DFT results

KSbS2 (space group #15), +1.12% [001]/[010] shear strain by HSE06@PBE -> calculated E_g^dir 2.326 eV [experiment: unstrained KSbS2 (C2/c): band gap 1.67 eV (polycrystal, 300 K, database entry flagged as not calculated)]
half-Heusler VFeSb by GW (G₀W₀@LDA) (remark: doubtful: the gap is so narrow that the bands may be crossed or inverted) -> calculated E_g^dir 0.499 eV
barium calcium titanium oxide (BaCaTi2O6) (space group #44), uniaxial strain ε = -3% along [100] by AM05 -> calculated E_g^dir 2.317 eV
calcium lanthanum aluminum oxide (CaLaAlO4) (space group #107), +3% equibiaxial strain in (110), other strain components zero by PBEsol -> calculated E_g^dir 3.243 eV
BiSbTe3 (space group #11), -1% equibiaxial strain in (001) by HSE03 -> calculated E_g^dir 0.424 eV
InAl2BN4 (space group #38) by r²SCAN+D3(BJ) -> calculated E_g^dir 0.452 eV
beta-Si3N4, starting from the P63 structure by PBEsol -> calculated E_g^dir 4.394 eV [experiment: Si3N4 (c (cubic), Fd-3m): band gap 4.8 eV]
GaBN2 (space group P-62m), at 2 GPa by LDA -> calculated E_g^dir 1.977 eV
cadmium mercury telluride (CdHgTe2) (space group #115), uniaxial strain ε = +1% along [100] by revPBE (remark: doubtful: the gap is so narrow that the bands may be crossed or inverted) -> calculated E_g^dir 0.045 eV
PdZnP4 (space group Pc), -3% uniaxial strain along [001], other dimensions held by HSE06@PBE -> calculated E_g^dir 1.375 eV
ZrSn2S4Se2 (space group P3m1) by HSE06 -> calculated E_g^dir 1.875 eV
SnGeSe2, 2D form by HSE06 (remark: doubtful: the k-points may have missed a band edge, or a crossing of bands) -> calculated E_g^dir 1.690 eV
Cd6ZnSTe6 (space group #8), +0.5% equibiaxial strain in (100) by HSE06@PBE -> calculated E_g^dir 1.411 eV
wurtzite GaN by GW (G₀W₀@PBE) -> calculated E_g^dir 2.624 eV [experiment: band gap 3.44 eV (2H, direct)]
Lu2Si2O7 (space group #227), uniaxial strain ε = -0.5% along [110] by HSE06@PBE -> calculated E_g^dir 7.377 eV [experiment: unstrained Lu2Si2O7 (C2/m): optical gap 7.15 eV (10 K, exciton peak in synchrotron VUV luminescence excitation)]
sodium magnesium arsenide (NaMgAs) (space group #129), under uniaxial strain of +1.5% in the [001] direction, other dimensions fixed by PBE -> calculated E_g^dir 0.880 eV
K6BiAs (space group P4/mmm) by HSE03 -> calculated E_g^dir 0.611 eV
Hf3ZrO8 (space group Amm2), +3.38% shear strain between [010] and [100] by GLLB-SC -> calculated E_g^dir 7.440 eV
In6As5Sb (space group #6), +3% [010]/[100] shear strain by PBE0 (remark: doubtful: the step to a band edge, which was taken from another method's bands, may not hold here) -> calculated E_g^dir 0.495 eV
beta-Ge3N4 by HSE06@PBE -> calculated E_g^dir 3.630 eV
CsKPtCl3Br3 (space group R3m), on the lattice of CsRbPtCl3Br3 by HSE06@PBE -> calculated E_g^dir 2.815 eV
YAlO3 (space group Cm) by r²SCAN -> calculated E_g^dir 2.836 eV
gallium phosphide (GaP) (space group #194) by LDA (VWN) -> calculated E_g^dir 0.785 eV [experiment: GaP (phase not stated): smallest direct gap 2.77 eV (4 K)]
Sn3Se5S, sheet, +3% biaxial strain in its plane by HSE06@PBE (remark: doubtful: the k-points may have missed a band edge, or a crossing of bands) -> calculated E_g^dir 1.933 eV